Calculated properties

We ran MACE-MPA-0 (machine-learned potential) on orthorhombic TaNb3Se8 (No. 65) and found that its formation energy is -0.6 eV per atom.
We ran PET-OMat-S (machine-learned potential) on cubic K6MnCl8 (No. 225) and found that its formation energy is -1.9 eV per atom.
We ran PET-MAD-S 1.6+D3(BJ) (machine-learned potential) on monoclinic ScAl2BN4 (No. 8) and found that its formation energy is -1.4 eV per atom.
When C15 HfW2 (No. 227) is calculated with LDA, the formation energy is -0.2 eV per atom.
When trigonal Sn2Mo2SSe7 (No. 156) is calculated with PET-OMat-S (machine-learned potential) (remark: doubtful: it includes the strain energy of another functional's geometry), the formation energy is -0.3 eV per atom.
When cubic LiLu4AlS8 (No. 216) is calculated with PET-OMat-S (machine-learned potential), the formation energy is -1.8 eV per atom.
We ran revPBE+D3(BJ) on monoclinic Mg5Hg (No. 10) (remark: doubtful: it includes the strain energy of another functional's geometry) and found that its formation energy is -0.1 eV per atom.
We ran SevenNet-l3i5 (machine-learned potential) on trigonal YScGaN3 (No. 156) and found that its formation energy is -1.2 eV per atom.
We ran WC on M'-YTaO4 (No. 13) (initially P2/c) (remark: doubtful: it includes the strain energy of another functional's geometry) and found that its formation energy is -3.3 eV per atom. In experiments on it, the formation enthalpy is -2067 kJ/mol (M' monoclinic, powder, 298 K, oxide melt solution calorimetry with literature oxide enthalpies).
When Cd4SnSe4Te (R3m) is calculated with PBE, the formation energy is -0.4 eV per atom.
We ran PBEsol on tetragonal Ni5Ge2Al3 (No. 123) (remark: doubtful: it includes the strain energy of another functional's geometry) and found that its formation energy is -0.5 eV per atom.
When SrGe2O5 (P-1) is calculated with SevenNet-0 (machine-learned potential), the formation energy is -2.1 eV per atom.
When zinc-blende GaP is calculated with r2SCAN (remark: doubtful: it includes the strain energy of another functional's geometry), the formation energy is -0.5 eV per atom. Experiment gives it a formation enthalpy of -102.5 kJ/mol, or -0.5312 eV/atom (cubic, 298 K).
We ran PBEsol on monoclinic Ge3Si3P8 (No. 6) and found that its formation energy is 0.1 eV per atom.
When monoclinic Bi2Sb2Se3Te3 (No. 8) is calculated with PBE+D3(BJ), the formation energy is -0.2 eV per atom.
When tetragonal Ta4N5 (No. 87) is calculated with PET-OMat-S (machine-learned potential), the formation energy is -1.1 eV per atom.
We ran SevenNet-0 (machine-learned potential) on orthorhombic In2ZnGe (No. 63) (remark: doubtful: it relaxed to a cell whose proportions differ from the given one's by over 8%) and found that its formation energy is 0.1 eV per atom.
We ran PET-MAD-S 1.6 (machine-learned potential) on trigonal In2GaN3 (No. 156) and found that its formation energy is -0.2 eV per atom.
When tetragonal BaPbTi2O6 (No. 107) is calculated with PBEsol, the formation energy is -2.8 eV per atom.
We ran PET-OMat-S (machine-learned potential) on Ru3NiSi4 (R3) and found that its formation energy is -0.6 eV per atom.
When tetragonal Co2NiIn (No. 139) is calculated with SevenNet-0 (machine-learned potential), the formation energy is 0.1 eV per atom.
When Ti3Ta2Co4Cu (P4mm) is calculated with MACE-MPA-0 (machine-learned potential) (remark: doubtful: it relaxed to a cell whose proportions differ from the given one's by over 8%), the formation energy is -0.2 eV per atom.
We ran MS2 on tetragonal RbGaCuAs2 (No. 115) (remark: doubtful: it includes the strain energy of another functional's geometry) and found that its formation energy is -0.2 eV per atom.
We ran LDA on Hg2MgTe3 (Imm2) (remark: doubtful: it includes the strain energy of another functional's geometry) and found that its formation energy is -0.3 eV per atom.